Computed values

| Crystal | Space group | Case | Theory | Remark | Result | experimental value |
|---|---|---|---|---|---|---|
| α-PbO | P4/nmm | +6.75% shear strain between [100] and [001] | HSE | - | theoretical band gap Eg 1.89 eV | unstrained PbO (litharge (α, tetragonal), P4/nmm): band gap 1.9 eV |
| CaBeAsH | #156 | in the unit cell of CaBePH | r²SCAN | - | reciprocal of the direction-averaged inverse hole effective mass 0.469 mₑ; VRH shear modulus G 66.53 GPa; isotropic Young's modulus in the Voigt–Reuss–Hill (VRH) scheme 159.9 GPa; elastic constant C11 215.6 GPa; elastic constant C12 56.36 GPa | - |
| GeSi3C3Sn | #156 | [0001] axis strained by -3%, remaining dimensions unchanged | M06-SX | - | average DOS within approximately ±0.4 eV of the Fermi level 0.069 states/eV per atom | - |
| Pt3Cu4 | R3m | +1% biaxial strain in the (0001) plane | MEAM (force field) | - | mean atomic volume 13.6 Å³ per atom | - |
| YPd5Ge2 | #71 | - | GGA-PBEsol | - | mean atomic volume 16.6 Å³ per atom | - |
| Pt5Zn3 | #55 | - | r²SCAN+SOC | - | E_f -0.45 eV atom⁻¹ | - |
| CmPd3 | #221 | -1.5% axial strain in the [110] direction | GGA-PBEsol | - | net spin moment 0.00 μB/atom | - |
| La3S4 | #65 | - | r²SCAN | - | mean atomic volume 29.2 Å³ per atom | La3S4 (I-43d): volume 23.76 Å³/atom (diffraction) |
| S | #14 | under 8 GPa pressure | vdW-DF | - | reciprocal of the direction-averaged inverse hole effective mass 0.998 mₑ | - |
| CdSn4Se5 | #87 | biaxially strained by +1.5% in the (001) plane, cell otherwise fixed | rMS-RPBEl | doubtful: the cells may differ in a second way, such as a distortion that only some of them made, so their differences needn't come from the stated change | theoretical band gap Eg 0.15 eV | - |
| FeCo2Ge | #123 | - | TM | - | net spin moment 1.36 μB/atom | FeCo2Ge (Fm-3m): saturation moment per atom 1.427 μB (polycrystal, 1.8 K, VSM) |
| LaLiCu2Ni2 | #164 | - | DFT-LDA | - | average DOS within approximately ±0.2 eV of the Fermi level 0.542 states/eV per atom | - |
| TiO2 | P63/mmc | - | Buckingham (force field) | - | mean atomic volume 25.5 Å³ per atom | TiO2 (P42/mnm): volume 10.39 Å³/atom (diffraction) |
| hexagonal ZnS | - | -3% biaxial strain parallel to (11-20) | Stillinger-Weber (force field) | - | mean atomic volume 19.3 Å³ per atom | unstrained ZnS (P63mc): volume 19.81 Å³/atom (diffraction) |
| Pb7S5Se2 | C2/m | +3% biaxial strain in the (001) plane, other dimensions held | HSE03+SOC | - | theoretical band gap Eg 0.25 eV | - |
| Au2Cu3 | #12 | - | r²SCAN | - | mean atomic volume 14.1 Å³ per atom | - |
| C5H10N10O2 | #2 | - | rVV10 | doubtful | effective mass of electrons 6.36 mₑ | - |
| PdPtNiGa | #129 | - | GGA-PBEsol | - | frequency of the lowest Γ-point optical mode (negative values denote imaginary frequencies) 84.79 cm^-1 | - |
| HfZrCo2Pt2Zn2 | #115 | - | r²SCAN | - | average DOS within approximately ±0.2 eV of the Fermi level 0.292 states/eV per atom; DOS spin polarization near EF 76.91 %; maximum local spin moment 1.379 μB | - |
| MgGa2GeN4 | #25 | - | GGA-PBEsol | - | frequency of the lowest Γ-point optical mode (negative values denote imaginary frequencies) 137.9 cm^-1 | - |
| Cs2Cu2SnTe4 | #21 | - | GGA-PBEsol | - | E_f -0.45 eV atom⁻¹ | - |
| VRh8 | I4/mmm | - | PET-OMAD-S (machine-learned potential) | - | compression modulus 273 GPa | - |
| NaBaTiBiO6 | #216 | biaxially strained by +1% in the (001) plane, cell otherwise fixed | SCAN+rVV10 | doubtful | effective mass of electrons 0.34 mₑ | - |
| Ge6H22N2O6P2 | #14 | - | rVV10 | - | frequency of the lowest Γ-point optical mode (negative values denote imaginary frequencies) 23.54 cm^-1 | - |
| Ti3GeO | #221 | - | DFT-LDA | - | average DOS within approximately ±0.2 eV of the Fermi level 1.680 states/eV per atom; maximum local spin moment 0.000 μB | - |
| t-Se | - | strained +0.75% in shear between [0001] and [1-100] | rev-vdW-DF2 | doubtful: it relaxed to a cell whose proportions differ from the given one's by over 8% | theoretical minimum direct band gap 0.495 eV | unstrained Se (P3221): smallest direct gap 1.95 eV (at an unstated temperature) |
| ZnCu7 | Fm-3m | - | OFR2 | - | mean atomic volume 11.6 Å³ per atom | - |
| HfTiSnS6 | #148 | - | PBE0 | - | theoretical minimum direct band gap 2.343 eV | - |
| μ-Nb7Co6 | - | +2% axial strain in the [1-100] direction | r²SCAN | - | c-axis length 25.68 Å; ρ 9.023 g/cm3; average nearest-neighbour interatomic distance 2.526 Å; distance from niobium to the closest atom in its first coordination shell 2.496 Å; maximum first-shell Nb–neighbour separation r_max 3.195 Å; mean transverse normal strain -0.505 % | - |
| Sc2O3 | #164 | - | GGA-PBEsol | - | low-frequency dielectric constant 25.9 | Sc2O3 (Ia-3): static permittivity 14 |
| Y5Ga3N8 | C222 | on the lattice of Sc5Ga3N8 | mBJ | - | photon energy at which the absorption coefficient reaches 10 μm⁻¹ 3.102 eV; optical reflectance for 589 nm light 23.28 %; n(589 nm) 2.857; 589 nm extinction coefficient 0.143; n(193 nm) 2.608; 193 nm extinction coefficient 1.023 | - |
| Ga5Al3Te3Se5 | #156 | under 2 GPa pressure | MVS | - | effective mass of electrons 0.54 mₑ | - |